When Ag$_{2}$Ca$_{3}$Ir$_{2}$N$_{2}$Sr (No. 53) is calculated with PET-MAD-S 1.6 (machine-learned potential), the bulk modulus B$_{0}$ is 75 GPa. When LuN$_{2}$OTa (No. 14) is calculated with MACE-MPA-0 (machine-learned potential), the frequency of the lowest Γ-point optical mode (negative values denote imaginary frequencies) is 63.37 cm-1. We ran HSE12 on ordered Sn$_{0.25}$Ge$_{0.125}$Si$_{0.625}$ (No. 1) and found that its calculated electronic band gap is 0.94 eV. When Si3Ge5O16 (P1) (at 6 GPa) is calculated with SevenNet-0 (machine-learned potential), the cell volume per atom is 12.0 Å³/atom. When AgCO3 (R-3c) (+3% biaxial strain in the (0001) plane, other dimensions held) is calculated with PBEsol, the density of states N(E) averaged over approximately E$_{F}$ ± 0.2 eV is 0.499 states/eV per atom, the energy relative to the unstrained structure is 12.16 meV atom⁻¹ and the mean in-plane stress (negative in compression) is 5.825 GPa. When C7H10N2O2 (P-1) is calculated with r2SCAN+D3(BJ) (remark: doubtful: two programs disagree under rVV10), the cell volume per atom is 8.2 Å³/atom. Experiment gives C7H10N2O2 (P-1) a volume of 8.66 Å³/atom (150 K, diffraction). We ran PET-OMAD-S (machine-learned potential) on AgSnZr (No. 62) and found that its bulk modulus B$_{0}$ is 107 GPa. We ran EAM (force field) on Co$_{3}$Fe (No. 59) and found that its Hill shear modulus is 53.55 GPa, its E$_{Hill}$ is 145.6 GPa, its ν$_{VRH}$ is 0.359, its longitudinal wave speed c$_{L}$ in a polycrystal is 5.318 km s⁻¹, its transverse elastic wave velocity in the polycrystal is 2.494 km s⁻¹ and its Θ$_{D}$ (elastic) is 373.4 K. When IrRu$_{3}$ (No. 156) is calculated with PET-OMAD-S (machine-learned potential), the cell volume per atom is 13.5 Å³/atom. We ran PBEsol on InF3 (R-3c) (-1% biaxial strain in the (0001) plane) and found that its calculated direct gap E$_{g}$,dir is 4.245 eV. Experiment gives unstrained InF3 (R-3c) a band gap of 8.2 eV. When Al$_{2}$BaF$_{10}$Sr (No. 5) is calculated with PET-MAD-S 1.6 (machine-learned potential), the cell volume per atom is 14.7 Å³/atom. When C$_{5}$H$_{8}$F$_{4}$N$_{2}$O (No. 15) (under 0.5 GPa pressure) is calculated with PET-OMat-S+D3(BJ) (machine-learned potential) (remark: without LO-TO splitting), the ω$_{max}$(Γ) is 3059 cm-1.